Simulation summary

rhombohedral W3Cd2Rb2O12 [R3] | r2SCAN meta-GGA | calculated band gap: 4.45 eV
trigonal Ag2BaSe2 [P-3m1] | r2SCAN, of the electrons alone | birefringence: 0.046 | refractive index: 2.690
tetragonal PtBe2Se3 [P42/mmc] | r2SCAN meta-GGA | density: 6.67 g/cm³ | cohesive energy: 4.20 eV/atom
GaAsP2O8 [C2] | r2SCAN meta-GGA | volume: 13.3 Å³/atom
rhombohedral BaHPO3 [R3m] | r2SCAN, of the electrons alone, at long wavelengths | birefringence: 0.034 | refractive index: 1.696
olivine MgLiAsO4 | HSE06 hybrid DFT | volume: 10.8 Å³/atom
tetragonal ZnCd2Pt3 [P4/mmm] | r2SCAN meta-GGA | volume: 16.0 Å³/atom
Li2SrAl [Fm-3m] | r2SCAN meta-GGA | density: 2.24 g/cm³ | energy above competing phases: 63 meV/atom | cohesive energy: 2.20 eV/atom | states at Fermi level: 0.89 per eV per atom
hexagonal ThSi2 [P6/mmm] | r2SCAN meta-GGA | width of the hyperbolic range of photon energy: 0.00 eV | chroma C*: 2 | lightness L*: 84 | redness a*: 1 | yellowness b*: 2 | least plasma energy over polarisations: 4.39 eV
Tl2Ba2CuO6 [I4/mmm], wavelength: 633, thickness: 200 | DFT (PBEsol) | least plasma energy over polarisations: 0.34 eV | width of the clear window above the lowest plasmon: 0.56 eV | reflectance at 633 nm: 20 % | plasmonic quality −ε1/ε2 at 633 nm: 0.00 | lightness L*: 52 | redness a*: 3
cubic Rh3Lu [Pm-3m] | DFT (PBEsol) | volume: 15.4 Å³/atom
LiH [P63/mmc] | r2SCAN meta-GGA | density: 0.81 g/cm³ | energy above competing phases: 27 meV/atom; vs measured: LiH (Fm-3m): density 0.78 g/cm³ (288 to 293 K)
orthorhombic ZrHfH [Cmme] | r2SCAN meta-GGA | volume: 16.4 Å³/atom
cubic IrGdH6 [F-43m] | HSE06 hybrid DFT | calculated band gap: 4.34 eV
Li2GaAlSi2 [P-4m2] | HSE06 hybrid DFT | volume: 17.0 Å³/atom
hexagonal Al2SrP2 [P63/mmc] | r2SCAN meta-GGA | energy of formation: -0.86 eV/atom
cubic PtCaNaH6 [F-43m] | isotropic Eliashberg theory in r2SCAN | superconducting temperature by isotropic Eliashberg theory: 1.3 K
CuTaN2 [P21/m] | DFT (PBEsol) | net moment: 0.00 μB/atom
triclinic V2HgO6 [P-1] | r2SCAN+rVV10 | net moment: 0.00 μB/atom
perovskite TaKO3 | HSE06 hybrid DFT | calculated least direct gap: 4.23 eV; vs measured: smallest direct gap 4.15 eV (295 K, spectroscopic ellipsometry)
tetragonal Mg2SiO4 [I4/mmm] | HSE06 hybrid DFT | volume: 9.1 Å³/atom; vs measured: Mg2SiO4 (Pnma): volume 10.34 Å³/atom (diffraction)
tetragonal Th3AgAsO5 [P4/nmm], temperature: 300 | r2SCAN meta-GGA | lattice thermal conductivity in its best direction at 300 K by the Boltzmann equation in r2SCAN: 6.42 W/(m K) | mean lattice thermal conductivity with one isotope of each element at 300 K by the Boltzmann equation in r2SCAN: 4.98 W/(m K) | share of the heat-carrying phonons' scattering that is by four-phonon collisions at 300 K by the Boltzmann equation in r2SCAN: 7 % | free path beyond which half of the heat is carried at 300 K by the Boltzmann equation in r2SCAN: 9.0 nm
cubic Rh2MgGe [Fm-3m] | a learned potential, quasi-harmonic to first order, on a structure that the potential relaxed and DFT didn't | mean linear thermal expansion at 300 K by a learned potential: 11.1 10⁻⁶/K | mean linear thermal expansion from 300 to 1000 K by a learned potential: 11.7 10⁻⁶/K | mean Grüneisen parameter at 300 K by a learned potential: 2.17 | thermal pressure coefficient at 300 K by a learned potential: 6.04 MPa/K | thermal expansion along a at 300 K by a learned potential: 11.1 10⁻⁶/K | thermal expansion along b at 300 K by a learned potential: 11.1 10⁻⁶/K
TlAg2GaTe4 [I-4] | r2SCAN with spin-orbit coupling | inversion energy by r2SCAN (negative if inverted): 0.01 eV
orthorhombic TlPdKAs2 [Cmcm] | r2SCAN+rVV10 | calculated least direct gap: 0.39 eV
CsAuF4 [I-4m2] | HSE06 hybrid DFT | calculated band gap: 4.96 eV
orthorhombic Cu2SrSiSe4 [I222] | DFT (PBE) | hole mass in the heaviest direction: 0.75 mₑ | density-of-states mass of the holes: 0.44 mₑ | holes' distance to the next band at their edge: 1.37 eV | holes' least distance to the next band, among the states near their edge: 1.26 eV
rhombohedral Pb3Li8 [R-3m] | r2SCAN meta-GGA | spin polarisation of the current, negative for the minority spin: 0.0 % | lowest plasma frequency of any direction: 2.66 eV | highest plasma frequency of any direction: 4.48 eV | resistivity times mean free path: 25.1 10⁻¹⁶ Ω m² | resistivity times mean free path, along the best axis: 19.9 10⁻¹⁶ Ω m² | resistivity times mean free path, along the worst axis: 51.9 10⁻¹⁶ Ω m²
orthorhombic AlBr2F [Cmc21] | HSE06 hybrid DFT | calculated band gap: 5.52 eV
tetragonal CuRbBr2 [I4/mcm] | r2SCAN meta-GGA | electronic permittivity by r2SCAN: 3.16
orthorhombic GeBrF [P212121] | HSE06 hybrid DFT | calculated least direct gap: 4.37 eV
Ti2Ge2SbTe [P4mm] | r2SCAN meta-GGA | energy of formation: -0.51 eV/atom